Calculated properties

We ran SCAN on pyrochlore Lu2Zr2O7 (Fd-3m) (remark: doubtful: it includes the strain energy of another functional's geometry) and found that its formation energy per atom is -3.78 eV/atom.

We ran HISS on VPtAl2 (P4/mmm) and found that its elastic constant C44 is 109.8 GPa.

We ran r2SCAN meta-GGA on ZnAl2SnBi4 (I-42m) and found that its volumetric mass density is 6.654 g cm⁻³, its mean nearest-neighbor separation is 2.755 Å, its lattice parameter a is 6.440 Å, its lattice parameter c is 12.93 Å and its average distance from the Bi site to its 4 nearest neighbors is 2.794 Å.

We ran r2SCAN meta-GGA on Y2RhAgAl4 (Amm2) and found that its formation energy per atom is -0.67 eV/atom.

When MgGa2 (C2/c) is calculated with GGA-PBEsol, the mean atomic volume is 18.3 Å^3/atom. Experimentally, MgGa2 (P63/mmc) has a volume of 19.01 Å³/atom (diffraction).

We ran evGW@r2SCAN on TiO2 (I-4) (on the lattice of GeO2) and found that its theoretical Eg (direct) is 7.785 eV. When unstrained TiO2 (anatase, I41/amd) is measured, the smallest direct gap is 3.5 eV.

When LiTiNO (Pmmn) is calculated with GGA-PBEsol (remark: doubtful), the electron effective mass m* is 0.82 m_e.

We ran DFT-LDA on SnGe3Te8 (P-4) (remark: doubtful: it includes the strain energy of another functional's geometry) and found that its formation energy per atom is 0.04 eV/atom.

We ran r2SCAN meta-GGA on Cd2GeSe4 (I-42m) and found that its lowest optical phonon frequency at Γ (imaginary shown as negative) is 51.52 cm-1, its ε∞ (isotropic average) is 6.142 and its n∞ (orientational average) is 2.478.

When BaInGe (Pnma) is calculated with r2SCAN meta-GGA (remark: doubtful), the mean atomic volume is 30.3 Å^3/atom.

We ran GGA-PBEsol on BeZnS2 (Pmc2_1) and found that its lowest optical phonon frequency at Γ (imaginary shown as negative) is 79.48 cm-1, its ε∞ (isotropic average) is 5.755, its Tr(κL)/3 at 300 K is 24.07 W m-1 K-1, its isotopically pure lattice thermal conductivity κ_pure at 300 K, averaged over x, y and z is 25.81 W m-1 K-1 and its n∞ (orientational average) is 2.399.

When Cu2GaAlS2Se2 (C2) is calculated with HSE06 hybrid DFT, the mean atomic volume is 20.4 Å^3/atom.

When Mg2CdZnO4 (P4mm) (-4.5% biaxial strain in the (001) plane) is calculated with GGA-PBEsol, the mean atomic volume is 10.8 Å^3/atom.

When CaHfN2 (I4_1/amd) is calculated with GGA-PBEsol, the volumetric mass density is 8.121 g cm⁻³, the mean nearest-neighbor separation is 2.209 Å, the lattice parameter a is 4.620 Å, the lattice parameter c is 9.449 Å and the average distance from the Ca site to its 6 nearest neighbors is 2.396 Å.

When Cd2AlNO2 (Cmc2_1) is calculated with PBEsol+D3(BJ) (remark: doubtful), the direction-averaged hole mass mh (harmonic mean) is 2.187 m_e.

We ran HISS on SrLa2S2F4 (I4/mmm) and found that its lowest optical phonon frequency at Γ (imaginary shown as negative) is 75.28 cm-1.

We ran r2SCAN+D3(BJ) on MgPd5As (P4/mmm) and found that its mean atomic volume is 15.4 Å^3/atom.

We ran HSE06 hybrid DFT on IrPtSn4 (P4/mmm) (remark: doubtful: it includes the strain energy of another functional's geometry) and found that its formation energy per atom is -0.48 eV/atom.

When InGaAl2P4 (Cm) (-4.5% biaxial strain in the (001) plane, other dimensions held) is calculated with HSE06 hybrid DFT, the theoretical Eg (direct) is 2.375 eV.

We ran GGA-PBEsol on InAl2BN4 (P-42m) (+1.2% uniaxial strain along [001]) and found that its theoretical Eg (direct) is 2.012 eV.

We ran GGA-PBEsol on TaRhPtPd (I-4m2) and found that its elastic constant C13 is 221.0 GPa, its elastic constant C33 is 399.9 GPa, its elastic constant C44 is 154.2 GPa, its orientationally averaged unscreened plasma frequency is 4.677 eV, its ħω_p,ab is 4.419 eV and its c-axis Drude plasma frequency is 5.155 eV.

When KAgZrF6 (P312) (at 5 GPa) is calculated with GGA-PBEsol, the mean atomic volume is 15.6 Å^3/atom.

When YSc2AlN4 (R3m) is calculated with PET-OMAD-S (machine-learned potential), the Voigt–Reuss–Hill shear modulus is 126.8 GPa, the Hill-averaged Young's modulus is 312.7 GPa, the elastic constant C11 is 374.2 GPa, the elastic constant C12 is 120.4 GPa, the elastic constant C13 is 89.75 GPa and the elastic constant C33 is 411.7 GPa.

We ran SevenNet-l3i5 (machine-learned potential) on anti-NiAs-type NbN (-0.8% uniaxial strain along [0001]) and found that its total energy per atom referenced to zero strain is 0.831 meV atom⁻¹ and its axial stress under uniaxial loading (tensile positive) is -2.915 GPa.